Compound, Space group, Case, Functional, Remark, Result, expt.
Mg4Sn3SiP8, P3m1, -, PBE+rVV10L, -, theoretical band-gap energy 0.00 eV, -
GeSiAs₂O, Cc, -, DFT (PBEsol), doubtful, one-third of the trace of the high-frequency dielectric tensor 11.06; orientationally averaged refractive index in the long-wavelength limit 3.325, -
Ta₂NbMoC₄, C2/m, (100)-plane biaxial strain: +0.75%, DFT (PBEsol), -, volume 10.9 Å³/atom, -
ordered Cd₀.₇₅Zn₀.₂₅Se, P3m1, "ε_[112̄0] = +1.5%, uniaxial", Stillinger-Weber (force field), -, volume 26.5 Å³/atom, -
CuAc₄HgGe₂, R3̄m, -, r2SCAN meta-GGA, -, volume 29.8 Å³/atom, -
Li6O2ClBr, P4/mmm, -, DFT (PBE), -, ΔE_f -1.79 eV atom⁻¹, -
vanadium pentoxide (V₂O₅), Cm, -, WC, -, volume 11.9 Å³/atom, V2O5 (Pmmn): volume 12.65 Å³/atom (diffraction)
hcp cadmium, -, (101̄0)-plane biaxial strain: -3%, DFT (PBEsol), -, cell length c 5.466 angstrom; ρ 8.882 g/cm3; average nearest-neighbour interatomic distance 2.853 angstrom; minimum distance from Cd to its nearest neighbors 2.853 angstrom; maximum first-shell bond length around cadmium 3.533 angstrom; lattice strain perpendicular to the (101̄0) planes 5.851 %, "unstrained Cd (distorted hexagonal, P63/mmc): density 8.65 g/cm³; unstrained Cd (hcp, P63/mmc): a = 2.98, c = 5.63 Å (298 K)"
ordered In₀.₇₅Ga₀.₂₅Te, P3m1, (0001)-plane biaxial strain: -1%, PBE+D3(BJ), -, lattice strain perpendicular to the (0001) planes 0.583 %, -
InAlO3, R32, -, revTPSS, -, theoretical band-gap energy 2.62 eV, -
lime (calcium oxide), -, "+3% biaxial strain parallel to (001), zero out-of-plane strain", GW (G₀W₀@PBEsol), -, theoretical band-gap energy 5.69 eV, unstrained CaO (Fm-3m): band gap 7.0 eV
wurtzite AlN, P63mc, -, r2SCAN+rVV10, -, theoretical band-gap energy 4.92 eV, "band gap 6.1 eV (wurtzite, 0 K)"
zirconium nitride (ZrN), Fm3̄m, at the lattice parameters of TiN, MACE-MPA-0 (machine-learned potential), -, longitudinal wave velocity of the polycrystalline aggregate 10.24 km s⁻¹; shear sound speed (polycrystalline) 4.825 km s⁻¹; Θ_D (elastic) 762.7 K, "unstrained ZrN (B1, Fm-3m): Debye temperature 515 K (calorimetric, computed per mole of metal atoms only, low-temperature specific heat)"
MgSnO2, P4mm, -, revTPSS, -, directional harmonic mean hole mass ⟨1/m_h*⟩⁻¹ 0.932 mₑ, -
ordered Si₀.₅Sn₀.₅, Cm, -, RPBE, doubtful, mean density of states in a window of roughly ±0.2 eV centred on E_F 0.066 states/eV per atom, -
AlB5N5P, P3m1, at 2 GPa, PBE+D3(BJ), -, volume 9.4 Å³/atom, -
SnSiTe₂F₂, Pmn2₁, -, DFT-LDA, -, theoretical band-gap energy 0.41 eV, -
Eu₁₂Rh₅Sb, Immm, -, PBE+U, -, unit-cell parameter a 9.881 angstrom; b lattice parameter 10.12 angstrom; cell length c 10.99 angstrom, -
ordered Ta₀.₅Nb₀.₅Si, R3̄m, -, r2SCAN meta-GGA, -, mean density of states in a window of roughly ±0.2 eV centred on E_F 0.578 states/eV per atom; ⟨v_F⟩ 5.234 10⁵ m/s, -
InAl₃P₂As₂, Pmm2, "+1.6% strain along the [100] axis, no transverse cell relaxation", DFT (PBE), -, directional harmonic mean hole mass ⟨1/m_h*⟩⁻¹ 0.236 mₑ; energy difference ΔE with respect to the unstrained lattice 2.331 meV atom⁻¹; uniaxial stress σ (positive in tension) 1.989 GPa, -
TiWRu2, P4/mmm, -, DFT (PBEsol), -, ρ 12.57 g/cm3; average nearest-neighbour interatomic distance 2.625 angstrom; unit-cell parameter a 2.949 angstrom; cell length c 6.590 angstrom; mean distance d_avg of the 14 nearest atoms from the W site 2.871 angstrom, -
Li₂In₂SiGe₃O₁₂, P1, -, RPBE, -, theoretical band-gap energy 2.82 eV, -
cubic perovskite calcium titanate, -, external pressure of 4 GPa, r2SCAN meta-GGA, -, unit-cell parameter a 3.833 angstrom; ρ 4.008 g/cm3; average nearest-neighbour interatomic distance 2.075 angstrom; minimum distance from Ti to its nearest neighbors 1.917 angstrom; maximum first-shell bond length around titanium 1.917 angstrom; ΔV/V_0 -1.956 %, "CaTiO3 (cubic perovskite, Pm-3m) at ambient pressure: a = 3.897 Å; CaTiO3 (perovskite, Pnma) at ambient pressure: density 4.01 g/cm³ (from specific gravity)"
Na₂BiSbO₆, R3, (0001)-plane biaxial strain: +2%, MACE-MPA-0 (machine-learned potential), -, energy difference ΔE with respect to the unstrained lattice 7.893 meV atom⁻¹; avg. in-plane stress (+ = tension) 4.317 GPa, -
TiMo₃N₄, P6̄m2, (0001)-plane biaxial strain: -0.75%, DFT (PBE), -, lattice strain perpendicular to the (0001) planes 0.418 %, -
VCuO4, Imma, +1% uniaxial strain along [001], DFT (PBE), -, volume 12.0 Å³/atom, -
W2AlN3, Immm, -, DFT (PBEsol), -, ρ 12.82 g/cm3; average nearest-neighbour interatomic distance 2.028 angstrom; unit-cell parameter a 2.821 angstrom; b lattice parameter 4.150 angstrom; cell length c 9.662 angstrom; mean distance d_avg of the 6 nearest atoms from the Al site 1.994 angstrom, -
hexagonal lithium phosphide, -, (0001)-plane biaxial strain: +3%, r2SCAN meta-GGA, -, lowest ω_opt(Γ) (< 0 if imaginary) 123.5 cm⁻¹, -
TiCl4, P2/c, on the lattice of HfCl4, PBE+D3(BJ), doubtful, electron effective mass 6.37 mₑ, -
HfSn₃Te₈, R3̄m, -, DFT (PBE), -, mean density of states in a window of roughly ±0.4 eV centred on E_F 0.644 states/eV per atom, -
indium monosulfide (InS), -, "nanosheet, both in-plane lattice constants changed by +1.5%", DFT (PBEsol), -, ionization potential 6.30 eV, -
ordered InSe₀.₇₅S₀.₂₅, P3m1, -, r2SCAN+rVV10, -, electron effective mass 0.13 mₑ, -